Formula & Space group & Case & Functional & Remark & Result & experiment \\
\hline
HfSnS$_{3}$Se & - & two-dimensional structure & HSE06 hybrid DFT & doubtful & CBM depth below vacuum 6.0 eV & - \\
ordered GaTe$_{0.5}$S$_{0.5}$ & - & two-dimensional structure & PET-OMat-S (machine-learned potential) & - & highest Γ-point phonon frequency of the simulation cell 291.8 cm^-1 & - \\
ordered Sn$_{0.5}$Ge$_{0.5}$Se$_{0.5}$Te$_{0.5}$ & Pmc2$_{1}$, No. 26 & two-dimensional structure, 3 layers & PBE0@PBE & - & calculated lowest direct bandgap 1.855 eV & - \\
Co3PdGe4 & C2/m & (100) surface, 17.3 Å film & DFT (PBE) & - & average nearest-neighbor distance 2.411 Å; film thickness measured between the outermost atomic centers 16.15 Å; shortest interatomic contact 2.280 Å & - \\
Ru4Ge3Si & R3 & neutral Ge-on-Si antisite, 32-atom cell, from the pure elements & WC & doubtful: it includes the strain energy of another functional's geometry & ΔE$_{f}$ 0.7 eV & - \\
HfZr$_{2}$N$_{3}$ (110) surface & I4/mmm, No. 139 & 9.1 Å film & r2SCAN meta-GGA & - & WF 1.9 eV & - \\
TiNiSi2 & Pmmm & under +1.5% of biaxial strain in the (010) plane ({110} on the underlying tetragonal axes) & AM05 & - & density of states N(E) averaged over approximately E$_{F}$ ± 0.4 eV 0.520 states/eV per atom & - \\
Ca$_{6}$N$_{2}$BiSb & Fm-3m, No. 225 & - & r2SCAN meta-GGA & - & atomic volume 23 A^3/atom & - \\
MnCoSi (100) surface & Pnma, No. 62 & 11.2 Å film & BLYP & - & magnetization M 1.2 Bohr magnetons per atom & - \\
Mo$_{3}$CrN$_{4}$ & P-3m1, No. 164 & substitutional In on the Cr site (InCr), 1 in 4 & SevenNet-l3i5 (machine-learned potential) & - & ΔE$_{sub}$ 2.4 eV & - \\
W$_{4}$Mo$_{3}$N$_{7}$ & P-6m2, No. 187 & - & MACE-MPA-0 (machine-learned potential) & - & compression modulus 451 GPa & - \\
Ta2Nb2BC & P-3m1 & (10-10) surface, 5.4 Å film & DFT-LDA & - & γ$_{surf}$ 2.8 J m⁻² & - \\
TaNb$_{2}$CN$_{2}$ & Immm, No. 71 & - & vdW-DF-cx & doubtful: it includes the strain energy of another functional's geometry & formation energy from the elements -1.0 eV per atom & - \\
inverse Heusler Mn$_{2}$RuSi & F-43m, No. 216 & - & DFT-LDA & doubtful & density of states N(E) averaged over approximately E$_{F}$ ± 0.2 eV 0.348 states/eV per atom; Fermi velocity averaged over the Fermi surface 2.293 10⁵ m/s; spin polarization P close to the Fermi level 79.14 %; maximum spin magnetic moment on a single atom 2.479 μB & - \\
zinc blende gallium(III) antimonide (110) surface & - & 8.8 Å film & DFT (PBE) & - & ionization potential 4.5 eV & ionisation energy = 4.79 eV (single crystal, (110) face, 1x1 surface) \\
CuZnO$_{2}$ & Pmma, No. 51 & - & DFT (PBEsol) & - & density of states N(E) averaged over approximately E$_{F}$ ± 0.4 eV 0.330 states/eV per atom & - \\
iridium dioxide (110) surface & P4$_{2}$/mnm, No. 136 & 16.0 Å film & RPBE & - & WF 6.0 eV & - \\
ordered MoTe$_{0.75}$S$_{1.25}$ & P1, No. 1 & neutral S vacancy (VS) (site 5 of 5), 24-atom cell & r²SCAN+D3(BJ) & - & calculated energy gap between occupied and unoccupied states 0.000 eV & - \\
AgCuAl3 & P3m1 & In substituting for Ag, 1 in 6 & DFT (PBEsol) & - & density of states N(E) averaged over approximately E$_{F}$ ± 0.4 eV 0.318 states/eV per atom & - \\
fcc gold (111) surface & - & 7.1 Å film & WC & doubtful & density of states N(E) averaged over approximately E$_{F}$ ± 0.2 eV 0.312 states/eV per atom & - \\
In$_{2}$GaP$_{3}$ (100) surface & I-4m2, No. 119 & 6.1 Å film & DFT-LDA & - & calculated energy band gap 0.3 eV & - \\
γ-indium(II) selenide & - & two-dimensional structure, 3 layers & HSE06 hybrid DFT & - & CBM depth below vacuum 4.4 eV & InSe (layered, R3m): electron affinity = 4.45 eV (few layers) \\
Ag$_{2}$Al$_{5}$ (11-20) surface & R-3m, No. 166 & 7.2 Å film & r2SCAN meta-GGA & - & WF 4.1 eV & - \\
Au$_{2}$P$_{3}$ & C2/m, No. 12 & substitutional Ag on the Au site (AgAu) (2-fold site), 1 in 12 & DFT (PBEsol) & - & ΔE$_{sub}$ 0.3 eV & - \\